{"compound": "CaPdPO6", "space_group": "P312, No. 149", "system": "-2.4% (0001) biaxial strain", "method": "r²SCAN+rVV10", "volume [Å3/atom]": 11}
{"compound": "Ir7RhNi2", "space_group": "P3m1", "method": "DFT-HSE06", "volume [Å3/atom]": 13}
{"compound": "CrCu3", "space_group": "Pmmn, No. 59", "system": "-2% (001) biaxial strain", "method": "PET-OMat-S (machine-learned potential)", "volume [Å3/atom]": 12}
{"compound": "TiSiSe", "space_group": "P4/nmm, No. 129", "method": "DFT-PBEsol", "volume [Å3/atom]": 16}
{"compound": "MnRu2PtNi4", "space_group": "P4/mmm, No. 123", "method": "DFT-r2SCAN", "remark": "doubtful", "volume [Å3/atom]": 13}
{"compound": "MgAg2TeSe4", "space_group": "Imma", "system": "Imma order with 46% unlike pairs", "method": "PET-OMAD-S (machine-learned potential)", "volume [Å3/atom]": 22}
{"compound": "ScFe3B2", "space_group": "P6/mmm, No. 191", "method": "PET-OMat-S (machine-learned potential)", "volume [Å3/atom]": 11}
{"compound": "3R-WS2", "space_group": "R3m", "method": "vdW-DF2", "volume [Å3/atom]": 20, "experiment": "volume = 17.74 Å³/atom (diffraction)"}
{"compound": "Si3GeC6", "space_group": "Cm, No. 8", "system": "uniaxial strain ε = +2.4% along [100]", "method": "DFT-PBEsol", "volume [Å3/atom]": 10}
{"compound": "PtPd", "space_group": "Pmmn, No. 59", "method": "DFT (LDA)", "volume [Å3/atom]": 14}
{"compound": "Ir3Co4", "space_group": "Imm2, No. 44", "method": "DFT-r2SCAN", "remark": "not the ground state", "volume [Å3/atom]": 12}
{"compound": "NiAs-type BeTe", "space_group": "P63/mmc", "system": "at 20 GPa", "method": "SCAN", "volume [Å3/atom]": 16}